Simulation summary

- Mg4SSeTe2 (space group Cm, monoclinic): HSEsol Debye temperature Θ_D from the average sound velocity 232.9 K
- Cu2ZnGeS3Te (space group Cm, monoclinic): GGA-PBEsol (remark: without LO-TO splitting) highest phonon wavenumber at q = 0 (without LO–TO splitting) 348 cm-1
- β-cristobalite SiO2 (space group I-42d), +1.6% biaxial strain in the (001) plane: BEEF-vdW computed lowest direct band-gap energy E_dir 5.625 eV; vs measured: unstrained SiO2 (P42/mnm): optical gap 8.75 eV (single crystal, 290 K, optical absorption threshold)
- HfNbAs (space group P4/nmm): HSE (remark: doubtful: it includes the strain energy of another functional's geometry) formation energy from the elements -0.86 eV per atom
- Pb2ZnSeS2 (space group C2/c, monoclinic): vdW-DF-cx (remark: doubtful) CBM effective mass 0.22 m₀
- ordered Si0.5Ge0.25Sn0.25 (space group P3m1, trigonal), -3% (10-10) biaxial strain, out-of-plane dimension fixed: GFN1-xTB (tight binding) energy relative to the unstrained structure 25.68 meV/atom, mean in-plane stress σ_∥ (positive = tensile) -5.891 GPa
- MgAg2Cu (space group I4/mmm, tetragonal), ε_biax = +1.2% in the (110) plane: r²SCAN mean density of states in a window of roughly ±0.2 eV centred on E_F 0.284 states/eV per atom, ⟨v_F⟩ 12.73 10⁵ m/s, energy relative to the unstrained structure 1.983 meV/atom, mean in-plane stress σ_∥ (positive = tensile) 1.676 GPa
- TiTa2 (space group I4/mmm, tetragonal), at the lattice parameters of TiV2: WC mean density of states in a window of roughly ±0.2 eV centred on E_F 1.532 states/eV per atom, ⟨v_F⟩ 4.133 10⁵ m/s
- SrCuIn2Ge (space group I4mm), on the lattice of SrAuIn2Ge: r²SCAN average nearest-neighbor distance ⟨d_NN⟩ 2.765 angstrom, Cu-site bond length averaged over the 5 nearest neighbours 2.687 angstrom
- In3AlN3P (space group P3m1, trigonal): PBE0 (remark: doubtful: the run may have ended in a false, metastable or unconverged electronic or spin state) computed bandgap 0.24 eV
- IrIn2 (space group Fm-3m, cubic): revTPSS computed bandgap 0.00 eV
- Ti2HgCl4 (space group C2/m), at 1.5 GPa: PET-OMAD-S+D3(BJ) (machine-learned potential) wavenumber of the lowest-lying optical phonon at the Brillouin zone centre (negative if imaginary) 20.44 cm-1
- La2PtCuZn4 (space group Amm2, orthorhombic): vdW-DF-cx (remark: doubtful: it includes the strain energy of another functional's geometry) formation energy from the elements -0.49 eV per atom
- LaCuBN (space group P4/nmm, tetragonal): GGA-PBEsol bulk modulus B_0 146 GPa
- SrGa4O7 (space group C2/c, monoclinic), +0.75% axial strain in the [010] direction: r²SCAN energy relative to the unstrained structure 0.301 meV/atom, uniaxial normal stress (compression negative) 0.912 GPa
- Ta4AuIn3 (space group P4/mmm, tetragonal): r²SCAN formation energy from the elements 0.10 eV per atom